Calculated properties

Crystal & Symmetry & System & Method & Remark & Result & experiment \\
\hline
BaSiF6 & R-3m & +3% uniaxial strain along [0001] & HSE & - & calculated smallest direct gap 9.863 eV; elastic strain energy 3.339 meV atom⁻¹; stress along the uniaxial loading direction (positive for tension) 2.504 GPa & - \\
SnCl3 & C2/m & at 4 GPa & HSEsol & doubtful: the cells may differ in a second way, such as a distortion that only some of them made, so their differences needn't come from the stated change & calculated band gap 2.7 eV & - \\
tetragonal PdLiCsH2 & I4mm, #107 & - & r²SCAN & - & lowest optical phonon frequency at Γ (imaginary shown as negative) -123.7 cm⁻¹ & - \\
rhombohedral Zn2Mg3S3Se2 & R3m, #160 & - & r²SCAN & - & mean atomic volume 23 Å³/atom & - \\
orthorhombic AlKO2 & Pna21, #33 & - & TM & - & mean atomic volume 14 Å³/atom & AlKO2 (Pbca): volume 14.35 Å³/atom (300 K, diffraction) \\
orthorhombic GaZn2Ti3 & Cmmm, #65 & - & HSE & - & formation energy per atom -0.3 eV/atom & - \\
tetragonal Ti4ScHf3Sb4 & I4mm, #107 & - & r²SCAN+SOC & - & density of states within about 0.4 eV of the Fermi energy 0.608 states/eV per atom & - \\
hexagonal HgO & - & +0.8% uniaxial strain along [0001] & r²SCAN+D3(BJ) & - & lowest optical phonon frequency at Γ (imaginary shown as negative) 38.88 cm⁻¹ & - \\